Computed values

TM run on BaB2GeO6 [R-3] finished: volume = 11.8 Å³/atom
HSE06 run on AgZnPO4 [I-4] finished: CBM effective mass = 0.45 m_e
PBEsol run on GaAlB2P4 [Amm2] finished: lowest q = 0 optical phonon frequency ν_opt (minus sign if imaginary) = 101.7 cm-1
vdW-DF-cx run on PtS2Cl2 [C2/m] finished: volume = 20.5 Å³/atom
PBEsol run on AgPS3 [Immm] (remark: doubtful) finished: direction-averaged hole mass mh (harmonic mean) = 1.057 m_e
HSE06 run on MoAlB4 [P6/mmm] finished: volume = 8.5 Å³/atom
HSE06 run on ordered In0.25Ga0.75As [Pmm2], -1% biaxial strain parallel to (010) finished: unit cell dimension a = 4.047 Å, lattice constant b = 8.243 Å, lattice parameter c = 5.731 Å, crystallographic density Dx = 5.418 g/cm^3, mean NN distance = 2.471 Å, distance from arsenic to the closest atom in its first coordination shell = 2.446 Å
SevenNet-l3i5 (machine-learned potential) run on ZrPt2Ni [P4/mmm] finished: isotropic shear modulus μ (Hill approximation) = 61.79 GPa, VRH-averaged elastic modulus E = 167.7 GPa, elastic constant C11 = 259.2 GPa, elastic constant C12 = 157.7 GPa, elastic constant C13 = 162.0 GPa, elastic constant C33 = 281.5 GPa
GFN1-xTB (tight binding) run on Pb4SnSe2Te3 [R3m] finished: lowest q = 0 optical phonon frequency ν_opt (minus sign if imaginary) = 10.91 cm-1
DD-r²SCANH run on Li2S [Pnma], -1% biaxial strain parallel to (100) finished: calculated VBM–CBM gap = 5.96 eV
MACE-MPA-0 (machine-learned potential) run on Tl3H2F [Immm], at a pressure of 1.5 GPa finished: volume = 19.8 Å³/atom
CAM-B3LYP run on ordered In0.4Al0.6As [I-4m2], at a pressure of 1 GPa (remark: without LO-TO splitting) finished: highest Γ-point phonon frequency = 396 cm-1
SCAN+rVV10 run on Al2BAs3 [I-4m2], -0.75% biaxial strain in the (001) plane finished: calculated direct band gap = 1.187 eV
r2SCAN run on KBiF4 [P4/mmm] finished: volume = 16.4 Å³/atom
PBEsol run on CuGe2Te3 [Imm2] finished: near-Fermi-level density of states (DOS, window half-width ≈ 0.2 eV) = 0.379 states/eV per atom
PBEsol run on Ti2Au [I4/mmm] finished: formation energy = -0.37 eV atom⁻¹
PBEsol run on GaSb4P2As3 [I-4m2] finished: formation energy = 0.22 eV atom⁻¹
HSE06 run on MgCd4Se5 [R3m] finished: calculated VBM–CBM gap = 1.76 eV
r2SCAN run on RaMgPH [P3m1], -0.5% biaxial strain parallel to (0001) finished: lowest q = 0 optical phonon frequency ν_opt (minus sign if imaginary) = 120.5 cm-1, average high-frequency dielectric constant = 6.669, orientationally averaged refractive index in the long-wavelength limit = 2.583, optical birefringence (extraordinary minus ordinary) = -0.063
PBEsol run on chalcopyrite CuAlSe2 [I-42d] finished: volume = 21.3 Å³/atom; vs experiment: volume = 21.54 Å³/atom (diffraction)
DD-r²SCANH+SOC run on SbAsP6 [R3] finished: calculated VBM–CBM gap = 1.16 eV
LDA run on rocksaline MgMoN2 finished: average high-frequency dielectric constant = 11.60, orientationally averaged refractive index in the long-wavelength limit = 3.406
r2SCAN run on CaMnRhP2 [I-4m2], ε_[100] = -1%, uniaxial finished: near-Fermi-level density of states (DOS, window half-width ≈ 0.2 eV) = 0.374 states/eV per atom, strain-induced change in total energy = 1.170 meV per atom, uniaxial stress (tension positive) = -2.381 GPa
r²SCAN+D3(BJ) run on TaWTi2S8 [P3m1] (remark: without LO-TO splitting) finished: highest Γ-point phonon frequency = 421 cm-1
SG4 run on LiSr2AuO4 [P4/mmm] finished: calculated VBM–CBM gap = 1.32 eV
HSE06 run on La3Y3Au4Zn2 [I4/mmm] finished: calculated VBM–CBM gap = 0.00 eV
r2SCAN run on Cd2SnGeN4 [I-4], on the lattice of Zn2SnGeN4 (remark: doubtful) finished: average high-frequency dielectric constant = 6.400, orientationally averaged refractive index in the long-wavelength limit = 2.530
SevenNet-0 (machine-learned potential) run on K2NbO3F [I4mm] finished: volume = 16.1 Å³/atom
SevenNet-0 (machine-learned potential) run on LiCuGa2Se3S [P1] finished: volume = 22.3 Å³/atom
PBEsol run on CdSb2 [I4_122] finished: elastic constant C33 = 64.39 GPa, elastic constant C44 = 23.81 GPa, Poisson's ratio (Hill) = 0.323
HISS run on Ru2RhAl3 [Cmmm], with the lattice vectors of Ru2NiAl3 finished: calculated VBM–CBM gap = 0.00 eV
r2SCAN run on SrMgAg2Si2 [P-3m1] finished: ρ0λ along c = 19.46 10⁻¹⁶ Ω m²